formula; space group; system; method; volume [Å³/atom]; experiment
HfTi3O8; C222; -; r2SCAN+D3(BJ)-ATM; 12; -
Cs2NaCdF6; Fm-3m; at 4 GPa; optPBE-vdW; 17; -
cubic PbBr2; Fm-3m, #225; -; DFT-LDA; 31; PbBr2 (Pnma): volume 30.32 Å³/atom (diffraction)
monoclinic SrGa4S7; C2/c, #15; -; SevenNet-l3i5 (machine-learned potential); 25; -
orthorhombic Tl2PdCl3Br; Amm2, #38; [001] axis strained uniaxially by +0.8%; DFT (PBEsol); 30; -
Lu6Al2O; Fm-3m; -; TM; 22; -
monoclinic In4Al2NSbAs4; Pm, #6; -; HSEsol; 24; -
trigonal Sr3SSe2; P-3m1, #164; [1-100] axis strained uniaxially by +1%; DFT (PBEsol); 29; -